[PBE] ZrTiO4 (P-4m2, no. 115), at 8 GPa: unit-cell parameter a = 3.478 Å, c = 5.138 Å, density = 5.426 g/cm³, mean nearest-neighbour (NN) spacing = 1.985 Å, minimum first-shell distance around Ti = 1.956 Å, maximum first-shell Ti–neighbour separation r_max = 1.956 Å [experimental value: ZrTiO4 (orthorhombic, Pbcn) at ambient pressure: density = 5.15 g/cm³ (theoretical density from unit cell)]
[r2SCAN] WRe3O12 (Pmm2), +0.8% uniaxial strain along [100] (remark: doubtful): N(E) within ~0.4 eV of E_F = 0.309 states/eV per atom
[LDA] B2NP (Cmm2, no. 35): calculated minimum direct band gap = 0.838 eV
[PBEsol] CuSnO3 (R32, no. 155): N(E) within ~0.2 eV of E_F = 0.505 states/eV per atom, DOS spin polarization near E_F = -96.25 %, largest single-site spin moment (m_max) = 0.612 μ_B
[PBE] fluorite CaF2: calculated minimum direct band gap = 7.368 eV [experimental value: smallest direct gap = 12.1 eV (far-UV reflectance)]
[PBE] CsCdClI2 (Pmmm), +1% biaxial strain in the (010) plane, other dimensions held: mean nearest-neighbour (NN) spacing = 3.097 Å, minimum first-shell distance around Cs = 4.054 Å, maximum first-shell Cs–neighbour separation r_max = 4.532 Å
[PBEsol] InGaZnO4 (R3m, no. 160): E_f = -1.73 eV atom⁻¹
[PBEsol] TaVN2 (P-6, no. 174): N(E) within ~0.4 eV of E_F = 0.244 states/eV per atom